Sn4Si4C5Ge3 [P3m1], +2.4% biaxial strain in the (0001) plane
functional: rev-vdW-DF2
density of states within about 0.4 eV of the Fermi energy: 0.168 states/eV per atom
strain-induced change in total energy: 13.04 meV atom⁻¹
mean in-plane stress σ_∥ (positive = tensile): 4.837 GPa

MnCl2 [C2/m], +2.25% shear strain between [100] and [010]
functional: LDA
largest local magnetic moment (spin contribution): 4.305 Bohr magnetons

chalcopyrite CuGaSe2 [I-42d]
functional: PBEsol
remark: doubtful: the gap is so narrow that the bands may be crossed or inverted
computed bandgap energy: 0.1 eV
experiment: band gap = 1.7 eV (chalcopyrite)

ordered W0.5Mo0.5Se2, freestanding sheet, +1% biaxial strain in its plane
functional: GFN1-xTB (tight binding)
remark: without LO-TO splitting
highest optical phonon frequency at Γ: 304 cm-1

Al4TeSe2S, freestanding sheet, +2% uniaxial strain in its plane, at right angles to a shortest lattice vector
functional: PET-OMAD-S+D3(BJ) (machine-learned potential)
strain-induced change in total energy: 2.068 meV atom⁻¹
in-plane uniaxial stress (+ tensile, − compressive): 1.149 N/m

FeGa2Se4 [P-42m]
functional: PBE
remark: not the ground state
total magnetic moment per atom: 0.6 μB per atom

KBi2 [Fd-3m]
functional: PET-OMat-S (machine-learned potential)
incompressibility: 30 GPa

CaMn3Te4 [P-3m1]
functional: PET-OMat-S (machine-learned potential)
remark: not the ground state; without LO-TO splitting
highest optical phonon frequency at Γ: 206 cm-1

MgAg [Pm-3m]
functional: LDA
atomic volume: 17 Å^3/atom
experiment: volume = 18.16 Å³/atom (diffraction)

LiBaGaF6 [P-31c]
functional: SevenNet-0+D3(BJ) (machine-learned potential)
incompressibility: 49 GPa

delafossite AgInO2 [R-3m], +1% biaxial strain in the (0001) plane
functional: HSE06@PBE
computed smallest valence-to-conduction band gap at the same k-point: 2.543 eV
experiment: unstrained AgInO2 (3-layer polytype, R-3m): smallest direct gap = 3.0 eV (powder, diffuse reflectance)

NaLaHfSnO6 [I-4], -0.8% uniaxial strain along [110]
functional: PBE0@PBE
computed smallest valence-to-conduction band gap at the same k-point: 7.008 eV

GaAl2Sb3 [Imm2], +1.5% uniaxial strain along [010]
functional: MACE-MPA-0 (machine-learned potential)
atomic volume: 30 Å^3/atom

tetragonal PbTiO3 [P4mm]
functional: revTPSS
remark: doubtful: the result may have an error that comes from the set-up or the analysis
conduction-band effective mass: 0.80 m₀

ordered In1.5Al0.5O3 [R3]
functional: PBEsol
remark: without LO-TO splitting
highest optical phonon frequency at Γ: 628 cm-1

SrAl2TiO6 [Imm2], -2% biaxial strain in the (010) plane
functional: PBE
largest Sr–ligand distance in the first coordination shell: 2.460 angstrom
ε_⊥ (normal to the (010) plane): 2.327 %